r2SCAN predicts that the neutral Sb vacancy in cubic Ru₉Zn₇Sb₈ (space group Fm3̄m) (site 8c at 0.25 0.25 0.25, Sb-rich) has an E_f (unrelaxed) of 4.39 eV.

r2SCAN+U gives monoclinic EuSnI₄ (space group P2/m) an asymptotic Curie temperature of 2.2 K.

r2SCAN gives rhombohedral LaRh₂IrGa₄ (space group R3̄m) an electric field gradient (EFG) V_zz at iridium nuclei of -3.71 ×10²¹ V/m², an electric field gradient asymmetry η at the iridium nucleus of 0.00, a modulus of the iridium nuclear quadrupole coupling e²Qq/h of 73.3 MHz and a highest nuclear quadrupole resonance frequency of iridium of 36.6 MHz.

r2SCAN with HSE06 band edges predicts that a vanadium substitutional on Hf in orthorhombic-II hafnium oxide has a zero-phonon energy for electron capture at a centre of charge 0 of 2.64 eV, a relaxation energy for electron capture in charge state 0 of 0.81 eV, a mean phonon energy ħω for electron capture at q = 0 of 69 meV, a lower-bound Huang-Rhys factor for capture of an electron by the defect with charge 0 of 11.8, a classical energy barrier to non-radiative electron capture by the defect in charge state 0 of 1.03 eV and a peak photon energy emitted if electron capture by the 0 charge state is radiative of 1.83 eV.

HSE06 gives trigonal TlPbPrBr₆ (space group P3̄1c) (remark: 4f levels left out) a theoretical energy gap including spin-orbit interaction of 3.57 eV and a theoretical minimum direct band gap with spin-orbit coupling of 3.57 eV.

HSE06 + spin-orbit coupling predicts that free holes in orthorhombic La₂HfO₅ (space group Pnma) has a maximum PF/τ at 300 K of 12 ×10¹⁰ W/(m K² s), a maximum PF/τ at 600 K of 13 ×10¹⁰ W/(m K² s) and a maximum PF/τ at 900 K of 13 ×10¹⁰ W/(m K² s).

r2SCAN + spin-orbit coupling predicts that Ni2RhPt9 (space group P4/mmm) has an orbital contribution to the Ni magnetic moment with spins oriented along the c axis of 0.004 μB, an orbital contribution to the Rh magnetic moment with spins oriented along the c axis of 0.017 μB, an orbital moment μ_L of Ni for spins parallel to the a axis of -0.017 μB and an orbital moment μ_L of Rh for spins parallel to the a axis of 0.015 μB.

r2SCAN gives monoclinic Cu₃MnSe₂S₂ (space group C2) a Se a-axis RMS displacement at 298 K of 0.123 angstrom, a u_rms(Se) along b at 298 K of 0.123 angstrom, a u_rms of Se along c at 298 K of 0.122 angstrom, a S a-axis RMS displacement at 298 K of 0.126 angstrom, a u_rms(S) along b at 298 K of 0.125 angstrom and a u_rms of S along c at 298 K of 0.125 angstrom.

r2SCAN gives the neutral Zr vacancy in cubic zirconium(IV) nitride (Zr-rich) an energy of formation of 8.53 eV.

r2SCAN+U gives monoclinic Ca₂CrMoO₆ (space group P2₁/c) an average spin splitting in the highest 1 eV of occupied states of 0.018 eV and a mean spin splitting ⟨ΔE_s⟩ of the empty bands (lowest 1 eV) of 0.022 eV.

r2SCAN+D3 predicts that hcp Tb (space group P63/mmc) has a cell volume per atom of 32.0 Å³ per atom. When it is measured, the volume is 32.13 Å³/atom (diffraction).

r2SCAN + spin-orbit coupling predicts that triclinic La₂ZnCrO₆ (space group P1̄) has a Cr orbital moment for magnetization along [1 1 −0.03] of -0.034 μB and a Cr orbital moment for magnetization along [−0.65 1 −0.38] of -0.033 μB.